triclinic tetrathiafulvalene (C<sub>6</sub>H<sub>4</sub>S<sub>4</sub>) by PBEsol+D3(BJ) (remark: doubtful) → m<sub>e</sub>* 3.10 m₀
S (No. 139), at 3 GPa by DFT (LDA) (remark: without LO-TO splitting) → maximum zone-center phonon frequency (no LO-TO splitting) 724 cm^-1 [experiment: S (Fddd) at ambient pressure: highest zone-centre phonon = 477 cm⁻¹ (the highest of the modes with A_g symmetry, below 20 K, by vibrational spectroscopy)]
Ga3AlSe3S (P3m1), -0.75% biaxial strain in the (0001) plane by HSE06+D3 → calculated electronic band gap 2.02 eV
NbMoSe4 (Cmm2) by GFN1-xTB (tight binding) (remark: doubtful: it relaxed to a cell whose proportions differ from the given one's by over 8%) → volume per atom 18.7 Å^3/atom